DFT (r2SCAN) run on ScTi2N3 [No. 71] finished: computed band gap Eg = 0.00 eV
hybrid DFT (HSE06) run on ordered In1.5Al0.5O3 [No. 187] finished: computed band gap Eg = 2.79 eV
DFT (r2SCAN) run on CdS (cadmium sulfide) [No. 160], (11-20) face, d_slab = 4.1 Å finished: computed band gap Eg = 2.69 eV; vs observed: bulk CdS (P63mc): band gap 2.5 eV
WC run on Mg2Sc3Cu [No. 123] finished: computed band gap Eg = 0.00 eV
HISS run on TaO (tantalum monoxide) [No. 221] finished: computed band gap Eg = 0.00 eV
hybrid DFT (HSE06) run on YAuO2 [R-3m], (11-20) surface, 12.4 Å film finished: computed band gap Eg = 3.53 eV
hybrid DFT (HSE06) run on NaBH3(110) surface [No. 2], d_slab = 11.2 Å finished: computed band gap Eg = 5.14 eV
DFT (PBEsol) run on α-copper pyrovanadate (remark: not the ground state; doubtful: the gap is so narrow that the bands may be crossed or inverted) finished: computed band gap Eg = 0.06 eV; vs observed: band gap 2.13 eV (powder, diffuse reflectance)
DFT (PBEsol) run on YHfP2, (11-20)-oriented film, around 8 Å in thickness, indices relative to the ordered structure's axes, outermost Y exchanged for Dy finished: computed band gap Eg = 0.00 eV
DFT (r2SCAN) run on TlCdInBr6(11-20) surface [No. 149], d_slab = 14.0 Å finished: computed band gap Eg = 3.12 eV
HSEsol run on WNiSi, (001)-oriented film, around 10 Å in thickness, indices relative to the ordered structure's axes, outermost W exchanged for Mo finished: computed band gap Eg = 0.00 eV
hybrid DFT (HSE06) run on HfAu2Zn [Fm-3m], (110) surface, 6.9 Å film finished: computed band gap Eg = 0.00 eV